intermetallic Ta₃Ni₂ (I4/mmm, No. 139); PET-OMat-S (machine-learned potential) (remark: without LO-TO splitting); highest optical phonon frequency at Γ: 224 cm^-1
In4BAs4Sb (R3m), at 3 GPa; GGA-PBEsol (remark: without LO-TO splitting); highest optical phonon frequency at Γ: 548 cm^-1
C54 titanium disilicide, under biaxial strain of -3.6% in the (001) plane, other dimensions fixed; r²SCAN (remark: without LO-TO splitting); highest optical phonon frequency at Γ: 467 cm^-1
CaCd₂ZnS₄ (calcium cadmium zinc sulfide) (R3m, No. 160), lattice parameters set to CaCd₂ZnSe₄ values; PET-MAD-S 1.6 (machine-learned potential) (remark: without LO-TO splitting); highest optical phonon frequency at Γ: 290 cm^-1
intermetallic Ta₂W₄Mo (R3̄m, No. 166); HSE12s (remark: without LO-TO splitting); highest optical phonon frequency at Γ: 251 cm^-1
intermetallic TaRh (Pmma, No. 51), lattice parameters set to MoRh values; r²SCAN (remark: without LO-TO splitting); highest optical phonon frequency at Γ: 250 cm^-1
intermetallic TaW₂ (Cmcm, No. 63); PET-OMAD-S (machine-learned potential) (remark: without LO-TO splitting); highest optical phonon frequency at Γ: 206 cm^-1
NbIrSi (niobium iridium silicide) (F4̄3m, No. 216); DFT-LDA (remark: without LO-TO splitting); highest optical phonon frequency at Γ: 291 cm^-1
rhombohedral CuO₂Sc; GGA-PBEsol (remark: without LO-TO splitting); highest optical phonon frequency at Γ: 693 cm^-1
TlInCd2F4Cl2 (I4mm), at 1 GPa; GGA-PBEsol (remark: without LO-TO splitting); highest optical phonon frequency at Γ: 416 cm^-1
intermetallic ScNbIn (I4mm, No. 107); GGA-PBEsol (remark: without LO-TO splitting); highest optical phonon frequency at Γ: 234 cm^-1
copper(II) oxide (P4₂/mmc, No. 131), biaxially strained by +3% in the (100) plane; GGA-PBEsol (remark: without LO-TO splitting); highest optical phonon frequency at Γ: 487 cm^-1; vs measured: unstrained CuO (monoclinic tenorite, C2/c): highest zone-centre phonon 633.5 cm⁻¹ (powder, in situ Raman)
BrNSrZn (R3̄m, No. 166); r²SCAN (remark: without LO-TO splitting); highest optical phonon frequency at Γ: 463 cm^-1
monoclinic lutetia (C2/m, No. 12); LC-ωPBE (remark: without LO-TO splitting); highest optical phonon frequency at Γ: 651 cm^-1; vs measured: Lu2O3 (Ia-3): highest zone-centre phonon 612 cm⁻¹ (Raman)
CGe₃ (R3̄m, No. 166), biaxially strained by +0.8% in the (0001) plane; MACE-MPA-0 (machine-learned potential) (remark: without LO-TO splitting); highest optical phonon frequency at Γ: 502 cm^-1
intermetallic W₃Mo₅ (P4/mmm, No. 123), lattice parameters set to W₃Cr₅ values; HSE (remark: without LO-TO splitting); highest optical phonon frequency at Γ: 339 cm^-1
NbS₂Se₂W (P6̄m2, No. 187); optB88-vdW (remark: without LO-TO splitting); highest optical phonon frequency at Γ: 401 cm^-1
intermetallic VPd (Pmma, No. 51), +1.5% [100] uniaxial strain, lateral dimensions fixed; HSE12 (remark: without LO-TO splitting); highest optical phonon frequency at Γ: 215 cm^-1
CaMgAsO4F (C2/c), at 4 GPa; r²SCAN (remark: without LO-TO splitting); highest optical phonon frequency at Γ: 883 cm^-1
Hf₂NbGe (hafnium niobium germanide) (P4/mmm, No. 123); HSE (remark: without LO-TO splitting); highest optical phonon frequency at Γ: 201 cm^-1
wolframite-type scandium tantalate (P2/c, No. 13), +2% [100] uniaxial strain; r²SCAN+D3(BJ) (remark: without LO-TO splitting); highest optical phonon frequency at Γ: 830 cm^-1
infinite-layer CuO₂Sr, +0.75% [100] uniaxial strain; GGA-PBEsol (remark: without LO-TO splitting); highest optical phonon frequency at Γ: 527 cm^-1; vs measured: unstrained CuO2Sr (Cmcm): highest zone-centre phonon 580 cm⁻¹ (single crystal, polarized far-infrared reflectivity fit)
intermetallic CaAg (Cmcm, No. 63); r²SCAN (remark: without LO-TO splitting); highest optical phonon frequency at Γ: 176 cm^-1
Ti4ZnInN2 (P-6m2); r²SCAN (remark: without LO-TO splitting); highest optical phonon frequency at Γ: 592 cm^-1
NaBa4AuC2O10 (I-42m), at 12 GPa; GGA-PBEsol (remark: without LO-TO splitting); highest optical phonon frequency at Γ: 1494 cm^-1
CsYTe2 (R3m); PET-OMat-S (machine-learned potential) (remark: without LO-TO splitting); highest optical phonon frequency at Γ: 170 cm^-1
2-MnP4 (P-1), +2% biaxial strain in the (010) plane, other dimensions held; HSE (remark: without LO-TO splitting); highest optical phonon frequency at Γ: 519 cm^-1
zinc-blende InSb (F-43m), +2% uniaxial strain along [110], other dimensions held; PET-OMAD-S+D3(BJ) (machine-learned potential) (remark: without LO-TO splitting); highest optical phonon frequency at Γ: 180 cm^-1; vs measured: unstrained InSb (zincblende, F-43m): highest zone-centre phonon 179.6 cm⁻¹ (300 K, polarized micro-Raman)
MgScIrGe (magnesium scandium iridium germanide) (F4̄3m, No. 216); GGA-PBEsol (remark: without LO-TO splitting); highest optical phonon frequency at Γ: 326 cm^-1
A15 IrTi₃; GGA-PBEsol (remark: without LO-TO splitting); highest optical phonon frequency at Γ: 325 cm^-1
AsClS (P2₁/m, No. 11); PBEsol+D3 (remark: without LO-TO splitting); highest optical phonon frequency at Γ: 336 cm^-1
magnesium telluride (R3m, No. 160), biaxially strained by -0.5% in the (0001) plane; GGA-PBEsol (remark: without LO-TO splitting); highest optical phonon frequency at Γ: 272 cm^-1